DFT results

| formula | symmetry | system | functional | remark | V/N [Å3/atom] | experimental value |
|---|---|---|---|---|---|---|
| NiSbSe | Pmn21 | - | rev-vdW-DF2 | - | 19.6 | NiSbSe (P213): volume 18.79 Å³/atom (diffraction) |
| SbFeO3 | Pm | - | r2SCAN | not the ground state | 13.5 | - |
| ScAgCuIn | F-43m | - | r²SCAN+rVV10 | - | 17.4 | - |
| Mg2LaZn2 | I4/mmm | -1% biaxial strain in the (110) plane | vdW-DF2 | - | 23.5 | - |
| Pt2AgGa | P4/mmm | - | r2SCAN | - | 15.4 | - |
| ScCuO2 | P-421m | - | GAM | - | 11.6 | ScCuO2 (P63/mmc): volume 12.77 Å³/atom (100 K, diffraction) |
| HgBe2SSe2 | P3m1 | - | HSE06 | - | 19.7 | - |
| ZrPdIn5 | P4/mmm | - | r²SCAN+SOC | - | 22.1 | - |